| Crystal | Symmetry | System | Theory | Volume [Å³ per atom] | measured |
|---|---|---|---|---|---|
| AlGaO3 | Pmn2_1 | - | SevenNet-0 (machine-learned potential) | 15 | - |
| SnZn2PtBa | I4mm | - | r2SCAN+SOC | 23 | - |
| Co2ReTi3 | P4/mmm | - | OFR2 | 13 | - |
| chalcopyrite Ga0.5Al0.5P | - | +3% biaxial strain in the (001) plane | PBEsol | 21 | - |
| BiScS3 | R3c | -1.6% uniaxial strain along [1-100] | r2SCAN | 24 | - |
| marcasite-type RuSb2 | Pnnm | - | HSE06 | 21 | volume = 21.05 Å³/atom (diffraction) |
| Hf2TiB6 | P6/mmm | - | r2SCAN | 9 | - |
| Sc6Al2CO | Fm-3m | - | PBEsol | 17 | - |
| ordered Sc2Se0.5Te2.5 | R-3m | - | r2SCAN+rVV10 | 29 | - |
| ordered Ba0.5Ca0.5As | P-6m2 | - | PBEsol | 30 | - |
| TiVZr2Si4 | Pm | - | MACE-MPA-0 (machine-learned potential) | 16 | - |
| ordered Mg0.5Zn0.5Lu | Fm-3m | - | MS0 | 22 | - |
| Mg3ZrRh4 | P4/mmm | - | r2SCAN | 15 | - |
| HfLiRbF6 | P312 | - | SCAN+rVV10 | 16 | - |
| ordered Ta2CSi0.5Ge0.5 | P-6m2 | - | TM | 14 | - |
| Ga2InSbAs2 | Cm | - | PBEsol | 26 | - |
| VTa4CN4 | P3m1 | - | MACE-MPA-0 (machine-learned potential) | 11 | - |
| TiPdAl5 | P4/mmm | - | SevenNet-0 (machine-learned potential) | 16 | - |
| Sn2ZrS2Se4 | P3m1 | - | PET-OMat-S+D3(BJ) (machine-learned potential) | 24 | - |
| PdCaTe | F-43m | - | r2SCAN-L | 25 | - |
| ZnBeGe2N4 | I-4 | - | HSE06 | 10 | - |
| ZnIn3 | Pm-3m | - | PET-OMAD-S (machine-learned potential) | 23 | - |
| BS | Fmm2 | - | r2SCAN+D3(BJ) | 14 | - |
| TiSTe | C2/m | - | rVV10 | 25 | - |